First-principles data

crystal	symmetry	case	method	remark	result	experimental value
monoclinic B4CoCrNi2	Pm	-	SevenNet-l3i5 (machine-learned potential)	-	incompressibility 261 GPa	-
orthorhombic germanium dioxide	Pccn	+3% (001) biaxial strain	PET-OMAD-S+D3(BJ) (machine-learned potential)	-	total energy per atom referenced to zero strain 11.01 meV/atom; average in-plane stress (tensile positive) 3.935 GPa	-
rhombohedral CoNiSi4	R-3m	-	MACE-MPA-0 (machine-learned potential)	-	E_f -0.44 eV/atom	-
cubic AgCu2In	F-43m	-	PBEsol	-	crystallographic density Dx 9.592 g cm⁻³; ⟨dNN⟩ 2.699 Å; lattice parameter along the a axis 6.234 Å; avg. NN distance at the In site (8 neighbors) 2.699 Å	-
trigonal Co7GeSi	P3m1	-	PW91	-	calculated Eg 0.00 eV	-
trigonal SSeSn	P-3m1	-2.4% (0001) biaxial strain	PBE+D3(BJ)	without LO-TO splitting	highest optical phonon frequency at Γ 337 cm⁻¹	-
cubic MgSe4Zn3	Pm-3m	-	PBE	-	E_f -0.60 eV/atom	-
body-centered cubic gold	-	-	PBE	-	volume 18.0 Å³/atom	Au (Fm-3m): volume 16.88 Å³/atom (293 K, diffraction)
zinc-blende gallium arsenide	-	-4.5% [111] uniaxial strain	GW (G₀W₀@PBE)	doubtful: the step to a band edge, which was taken from another method's bands, may not hold here	calculated Eg 0.21 eV	unstrained GaAs (F-43m): band gap 1.5 eV (0 K)
B2 CoGa	Pm-3m	+1.6% uniaxial strain along [111], other dimensions held	PBE	-	⟨dNN⟩ 2.500 Å; minimum distance from Co to its nearest neighbors 2.500 Å; d_max from Co to its first coordination shell 2.535 Å	-
Cs4Au6S5	P31m	+1.5% uniaxial strain along [0001], other dimensions held	r2SCAN	-	calculated Eg 2.58 eV	-
orthorhombic Mo5W3	Cmm2	+2.4% [100] uniaxial strain	EAM (force field)	-	total energy per atom referenced to zero strain 10.29 meV/atom; applied uniaxial stress (σ > 0 for tension) 8.561 GPa	-
monoclinic Ge2Se3Sn2Te	Pm	-	LDA	-	volume 24.6 Å³/atom	-
tetragonal AsIn2P	P-4m2	-2% (100) biaxial strain	r²SCAN+D3(BJ)	-	calculated smallest direct gap 0.720 eV	-
monoclinic Al2B6Cu	C2/m	-	PBEsol	-	E_f 0.03 eV/atom	-
orthorhombic HfNTi	Cmmm	+1.2% [010] uniaxial strain	PBEsol	-	volume 13.6 Å³/atom	-
orthorhombic Br2Cu2Te	Pmmm	-	HSEsol	-	calculated Eg 0.00 eV	-
orthorhombic NiScZn	Cmcm	-	AM05	doubtful: it includes the strain energy of another functional's geometry	E_f -0.48 eV/atom	-
orthorhombic CdO3Zn2	Imm2	-0.75% (001) biaxial strain	r2SCAN	-	volume 13.1 Å³/atom	-
GeSi2O6	C2	-4.5% biaxial strain in the (001) plane	CHGNet 0.3.0 (machine-learned potential)	-	total energy per atom referenced to zero strain 10.90 meV/atom; average in-plane stress (tensile positive) -2.897 GPa	-
L10 NiFe	P4/mmm	+0.5% biaxial strain in the (001) plane	WC	-	magnetic moment per atom 1.63 μB/atom	unstrained Fe0.5Ni0.5 (alloy, Fm-3m): saturation moment per atom 1.65 μB (magnetisation)
orthorhombic CoGeIrSi	Pmn21	-	PBE	doubtful: it relaxed to a cell whose proportions differ from the given one's by over 8%	volume 14.1 Å³/atom	-
CrNiSe2	P-3m1	at 7.5 GPa	AM05	-	magnetic moment per atom 0.57 μB/atom	-
rhombohedral silver chromium diselenide	R3m	biaxially strained by +3% in the (11-20) plane, cell otherwise fixed	PBE	-	⟨dNN⟩ 2.589 Å; minimum distance from Cr to its nearest neighbors 2.560 Å; d_max from Cr to its first coordination shell 2.634 Å	-